Computed values

Be2SiO4 (space group #148), temperature: 300; Boltzmann equation in r2SCAN; directionally averaged lattice contribution to the thermal conductivity at room temperature (DFT, r2SCAN): 60.6 W m⁻¹ K⁻¹; lattice thermal conductivity along the least conductive direction at room temperature (BTE, r2SCAN): 50.35 W m⁻¹ K⁻¹; r2SCAN Boltzmann-transport lattice thermal conductivity anisotropy (highest/lowest direction) at room temperature: 1.61; r2SCAN BTE mode-averaged phonon linewidth normalized by frequency at room temperature: 0.31 %; Wigner coherence term as a fraction of the total lattice thermal conductivity at room temperature (r2SCAN, Boltzmann transport): 1.41 %
Y2Si2O7 (space group #227), temperature: 300; Boltzmann equation in r2SCAN; directionally averaged lattice contribution to the thermal conductivity at room temperature (DFT, r2SCAN): 7.8 W m⁻¹ K⁻¹; lattice thermal conductivity along the least conductive direction at room temperature (BTE, r2SCAN): 7.80 W m⁻¹ K⁻¹; r2SCAN Boltzmann-transport lattice thermal conductivity anisotropy (highest/lowest direction) at room temperature: 1.00; r2SCAN BTE mode-averaged phonon linewidth normalized by frequency at room temperature: 1.90 %; Wigner coherence term as a fraction of the total lattice thermal conductivity at room temperature (r2SCAN, Boltzmann transport): 10.36 % [expt.: Y2Si2O7 (C2/m): thermal conductivity 6.5 W/(m K) (polycrystal, 295 K, TDTR on single grains)]
reidite (ZrSiO4), temperature: 300; Boltzmann equation in r2SCAN; directionally averaged lattice contribution to the thermal conductivity at room temperature (DFT, r2SCAN): 16.4 W m⁻¹ K⁻¹; lattice thermal conductivity along the least conductive direction at room temperature (BTE, r2SCAN): 12.33 W m⁻¹ K⁻¹; r2SCAN Boltzmann-transport lattice thermal conductivity anisotropy (highest/lowest direction) at room temperature: 1.50; r2SCAN BTE mode-averaged phonon linewidth normalized by frequency at room temperature: 0.83 %; Wigner coherence term as a fraction of the total lattice thermal conductivity at room temperature (r2SCAN, Boltzmann transport): 1.99 % [expt.: ZrSiO4 (zircon, I41/amd): thermal conductivity 0.05 W/(cm K), or 5 W/(m K) (ceramic)]
ScMoB2O6 (space group #148), temperature: 300; Boltzmann equation in r2SCAN (remark: without scattering by spins); directionally averaged lattice contribution to the thermal conductivity at room temperature (DFT, r2SCAN): 21.1 W m⁻¹ K⁻¹; lattice thermal conductivity along the least conductive direction at room temperature (BTE, r2SCAN): 17.71 W m⁻¹ K⁻¹; r2SCAN Boltzmann-transport lattice thermal conductivity anisotropy (highest/lowest direction) at room temperature: 1.28
K2SeS4 (space group C2/c), temperature: 300; Boltzmann equation in r2SCAN; directionally averaged lattice contribution to the thermal conductivity at room temperature (DFT, r2SCAN): 0.65 W m⁻¹ K⁻¹; lattice thermal conductivity along the least conductive direction at room temperature (BTE, r2SCAN): 0.55 W m⁻¹ K⁻¹; r2SCAN Boltzmann-transport lattice thermal conductivity anisotropy (highest/lowest direction) at room temperature: 1.54; r2SCAN BTE mode-averaged phonon linewidth normalized by frequency at room temperature: 7.75 %; Wigner coherence term as a fraction of the total lattice thermal conductivity at room temperature (r2SCAN, Boltzmann transport): 31.16 %
TiGa2ZnN4 (space group #121), temperature: 300; Boltzmann equation in r2SCAN; directionally averaged lattice contribution to the thermal conductivity at room temperature (DFT, r2SCAN): 60.0 W m⁻¹ K⁻¹; lattice thermal conductivity along the least conductive direction at room temperature (BTE, r2SCAN): 59.26 W m⁻¹ K⁻¹; r2SCAN Boltzmann-transport lattice thermal conductivity anisotropy (highest/lowest direction) at room temperature: 1.02; r2SCAN BTE mode-averaged phonon linewidth normalized by frequency at room temperature: 0.56 %; Wigner coherence term as a fraction of the total lattice thermal conductivity at room temperature (r2SCAN, Boltzmann transport): 0.27 %
VMg2O3 (space group #139), temperature: 300; Boltzmann equation in r2SCAN (remark: without scattering by spins); directionally averaged lattice contribution to the thermal conductivity at room temperature (DFT, r2SCAN): 33.4 W m⁻¹ K⁻¹; lattice thermal conductivity along the least conductive direction at room temperature (BTE, r2SCAN): 22.79 W m⁻¹ K⁻¹; r2SCAN Boltzmann-transport lattice thermal conductivity anisotropy (highest/lowest direction) at room temperature: 1.70
half-Heusler PbPdZr (space group #216), temperature: 300; Boltzmann equation in r2SCAN; directionally averaged lattice contribution to the thermal conductivity at room temperature (DFT, r2SCAN): 10.04 W m⁻¹ K⁻¹; lattice thermal conductivity along the least conductive direction at room temperature (BTE, r2SCAN): 10.04 W m⁻¹ K⁻¹; r2SCAN Boltzmann-transport lattice thermal conductivity anisotropy (highest/lowest direction) at room temperature: 1.00; r2SCAN BTE mode-averaged phonon linewidth normalized by frequency at room temperature: 0.60 %; Wigner coherence term as a fraction of the total lattice thermal conductivity at room temperature (r2SCAN, Boltzmann transport): 0.00 %
normal spinel SnMg2O4 (space group #227), temperature: 300; Boltzmann equation in r2SCAN; directionally averaged lattice contribution to the thermal conductivity at room temperature (DFT, r2SCAN): 28.2 W m⁻¹ K⁻¹; lattice thermal conductivity along the least conductive direction at room temperature (BTE, r2SCAN): 28.17 W m⁻¹ K⁻¹; r2SCAN Boltzmann-transport lattice thermal conductivity anisotropy (highest/lowest direction) at room temperature: 1.00; r2SCAN BTE mode-averaged phonon linewidth normalized by frequency at room temperature: 1.10 %; Wigner coherence term as a fraction of the total lattice thermal conductivity at room temperature (r2SCAN, Boltzmann transport): 4.00 %
SnPtSe (space group #29), temperature: 300; Boltzmann equation in r2SCAN; directionally averaged lattice contribution to the thermal conductivity at room temperature (DFT, r2SCAN): 9.9 W m⁻¹ K⁻¹; lattice thermal conductivity along the least conductive direction at room temperature (BTE, r2SCAN): 8.64 W m⁻¹ K⁻¹; r2SCAN Boltzmann-transport lattice thermal conductivity anisotropy (highest/lowest direction) at room temperature: 1.27; r2SCAN BTE mode-averaged phonon linewidth normalized by frequency at room temperature: 0.43 %; Wigner coherence term as a fraction of the total lattice thermal conductivity at room temperature (r2SCAN, Boltzmann transport): 0.77 %
MnGe7O16 (space group Immm), temperature: 300; Boltzmann equation in r2SCAN (remark: without scattering by spins); directionally averaged lattice contribution to the thermal conductivity at room temperature (DFT, r2SCAN): 37.9 W m⁻¹ K⁻¹; lattice thermal conductivity along the least conductive direction at room temperature (BTE, r2SCAN): 33.78 W m⁻¹ K⁻¹; r2SCAN Boltzmann-transport lattice thermal conductivity anisotropy (highest/lowest direction) at room temperature: 1.32
AlK5O4 (space group #14), temperature: 300; Boltzmann equation in r2SCAN; directionally averaged lattice contribution to the thermal conductivity at room temperature (DFT, r2SCAN): 1.1 W m⁻¹ K⁻¹; lattice thermal conductivity along the least conductive direction at room temperature (BTE, r2SCAN): 0.94 W m⁻¹ K⁻¹; r2SCAN Boltzmann-transport lattice thermal conductivity anisotropy (highest/lowest direction) at room temperature: 1.38; r2SCAN BTE mode-averaged phonon linewidth normalized by frequency at room temperature: 4.62 %; Wigner coherence term as a fraction of the total lattice thermal conductivity at room temperature (r2SCAN, Boltzmann transport): 37.72 %